DFT results

Compound, Symmetry, Method, Remark, Atomic volume [Å^3/atom], experimental value
ordered Mg0.5Zn0.5O, "C2/m, no. 12", DFT-PBEsol, -, 10, -
NiAs-type AuSn, -, DFT-PBEsol, -, 23, volume = 22.35 Å³/atom (diffraction)
TaWGe2Si2, "C2/m, no. 12", PET-OMAD-S (machine-learned potential), -, 15, -
BiGaCS, R3m, SevenNet-l3i5+D3(BJ) (machine-learned potential), -, 22, -
Sn3PtTe8, "P-3m1, no. 164", PET-MAD-S 1.6 (machine-learned potential), doubtful: it relaxed to a cell whose proportions differ from the given one's by over 8%, 32, -
SrMgSe2, "P4/mmm, no. 123", rev-vdW-DF2, -, 27, -
zirconium mononitride, "P63/mmc, no. 194", DFT-PBEsol, -, 12, ZrN (Fm-3m): volume = 11.99 Å³/atom (diffraction)
PdNiSi2, "Pmn21, no. 31", MACE-MPA-0 (machine-learned potential), -, 13, -